DFT results

compound; space group; theory; ΔE_f [eV atom⁻¹]; measured
NiTiN; P4/nmm; DFT (r2SCAN); -1.17; -
Nb₂Hf₄O₁₃; Ima2, orthorhombic; r2SCANh; -3.45; -
MnCuKF₆; C2/c, monoclinic; r2SCAN+U; -2.56; -
Rb3Cr4F12; R-3; r2SCAN+U; -2.91; -
CuLiO₂; Fd-3m, cubic; r2SCAN+rVV10; -1.30; -
PbIBr; I4/m; r2SCAN+rVV10; -0.84; -
NbCoGe; F-43m; PBE0; -0.41; -
Sm3CSb; Pm-3m; DFT (r2SCAN); -0.71; -
Fe₂NaF₆; P2, monoclinic; r2SCAN+U; -2.69; -
Be₄Na₂SiP₂; I4/mmm, tetragonal; r2SCAN+rVV10; -0.29; -
Pb₂Ru₄Zr₃Np₃; P4/mmm, tetragonal; DFT-PBE; -0.25; -
ZrScTlS₄; C2/c, monoclinic; r2SCAN+rVV10; -1.66; -
GdRe2; P63/mmc; DFT (r2SCAN); -0.12; -
CuSrBa₃O₅; Imm2, orthorhombic; DFT (r2SCAN); -2.43; -
CaTe₂; Pa-3, cubic; DFT-PBE; -1.02; -
MoCrLa₂O₆; I4/m, tetragonal; DFT-PBE; -2.59; -
CdI2-type ZrTe₂; -; DFT-PBE; -0.89; formation enthalpy -294.1 kJ/mol (powder, 298.15 K, fluorine combustion calorimetry)
diaspore-type FeOHF; -; r2SCAN+U; -1.75; -
L12 Pd3Au; Pm-3m; r2SCAN+rVV10; -0.06; -
ThCaN₂; I4₁/amd, tetragonal; DFT (r2SCAN); -1.64; -
Rb2IBr; R-3m; r2SCAN+rVV10; -1.84; -
Ru₂ScP₂; I4/mmm, tetragonal; DFT (r2SCAN); -1.04; -
RuTiP; P-62m, hexagonal; DFT (r2SCAN); -1.10; -
Zn₆Sm₂Sb₇; R-3m, rhombohedral; DFT (r2SCAN); -0.41; -